DFT results

We ran LDA on Pb2SrCl6 [I4/mmm] and found that its formation energy from the elements is -1.58 eV/atom. We ran revPBE on α-quartz GeO2 [P3221] (+3% biaxial strain in the (0001) plane, other dimensions held) (remark: doubtful) and found that its hole conductivity effective mass (directional harmonic mean) is 3.763 m₀. When As₂GaN₃ [P3m1, no. 156] is calculated with PBEsol, the D(E) averaged from about 0.4 eV below to about 0.4 eV above EF is 0.139 states/eV per atom. We ran rVV10 on ordered Al₀.₅In₀.₅As [P-3m1, no. 164] (under 1 GPa) and found that its ΔV/V is -2.486 %. When VN [Fm-3m, no. 225] (constrained to the NbN lattice) is calculated with PBEsol, the average nearest-neighbor distance is 2.189 Å and the average distance from the V site to its 6 nearest neighbors is 2.189 Å. We ran PBE on ordered AlP₀.₅Sb₀.₅ [R3m, no. 160] (+1% (0001) biaxial strain) and found that its strain along the (0001) plane normal is -0.485 %. We ran LDA+U on CuH₄CoO₄ [P-1, no. 2] and found that its largest on-site spin moment is 2.770 μB. We ran r²SCAN on ordered Rb₀.₅K₀.₅H₂N [Pm, no. 6] and found that its computed direct gap Eg,dir is 2.593 eV. We ran PW91 on NiTiZr₂Si₄ [Pm, no. 6] (under uniaxial strain of -1% in the [010] direction) and found that its D(E) averaged from about 0.2 eV below to about 0.2 eV above EF is 0.513 states/eV per atom. We ran TPSS on ordered Ge₁.₅Sn₁.₅N₄ [Pm, no. 6] (remark: doubtful) and found that its hole conductivity effective mass (directional harmonic mean) is 2.111 m₀. We ran PBEsol on ordered YIn₀.₅Ga₀.₅O₃ [P-6m2, no. 187] (under uniaxial strain of +2% in the [11-20] direction) and found that its volume per atom is 13.2 Å³ per atom. We ran PBEsol on CsCl-type CdSc and found that its bulk modulus B0 is 78 GPa. When Au5Sn [R32] (-4.5% uniaxial strain along [1-100]) is calculated with LDA, the volume per atom is 17.2 Å³ per atom. Experimentally, unstrained Au5Sn (R32) has a volume of 17.88 Å³/atom (diffraction). When SbSe [P6₃/mmc, no. 194] is calculated with r²SCAN (remark: doubtful: it includes the strain energy of another functional's geometry), the formation energy from the elements is 0.08 eV/atom. When NiCu [P-6m2] is calculated with PBEsol, the total magnetic moment per atom is 0.08 μB/atom. We ran PBE+D3(BJ) on InOBr [Pmmn, no. 59] (under uniaxial strain of +4.5% in the [010] direction) and found that its lattice parameter a is 3.613 Å, its cell parameter along the b axis is 4.282 Å, its lattice parameter c is 8.564 Å, its density ρ is 5.282 g/cc, its average nearest-neighbor distance is 2.377 Å and its shortest In–neighbor distance in the first coordination shell is 2.225 Å. In the lab, InOBr (Pmmn) shows a = 3.611 Å (quoted from ICSD 24059, on the paper's own axes). We ran LDA on CuPt-ordered Ga2AsSb [R3m] (remark: doubtful) and found that its density ρ is 5.588 g/cc. When ordered Ge₀.₂₅Si₀.₇₅ [R3m, no. 160] (+1.5% (0001) biaxial strain, out-of-plane dimension fixed) is calculated with GFN1-xTB (tight binding), the lowest zone-centre optic mode frequency (negative when imaginary) is 81.75 cm^-1. We ran PET-OMat-S (machine-learned potential) on ZnGeSi₂N₄ [I-4, no. 82] and found that its elastic tensor component C11 is 250.6 GPa, its elastic tensor component C12 is 109.2 GPa, its elastic tensor component C13 is 136.2 GPa, its elastic tensor component C33 is 196.2 GPa and its elastic tensor component C44 is -98.93 GPa. When ordered GaSe₀.₇₅S₀.₂₅ [R3m, no. 160] (+1.6% (0001) biaxial strain) is calculated with PBE+D3(BJ), the strain energy per atom is 3.888 meV per atom and the average in-plane normal stress (+ tensile, − compressive) is 1.717 GPa. We ran PBE on Al₃PAsSb [Imm2, no. 44] and found that its bulk modulus B0 is 64 GPa. We ran GW (G0W0 from LDA) on Rb₃Cl₂Br [P-6m2, no. 187] (under uniaxial strain of +2.4% in the [0001] direction) and found that its computed bandgap energy is 6.66 eV. We ran SevenNet-l3i5 (machine-learned potential) on BiSnCuAu [P3m1, no. 156] (+2% (11-20) biaxial strain) and found that its volume per atom is 23.1 Å³ per atom. We ran GW (G0W0 from PBE) on tetragonal PbTiO3 [P4mm] (+1.5% uniaxial strain along [110]) and found that its computed bandgap energy is 3.77 eV.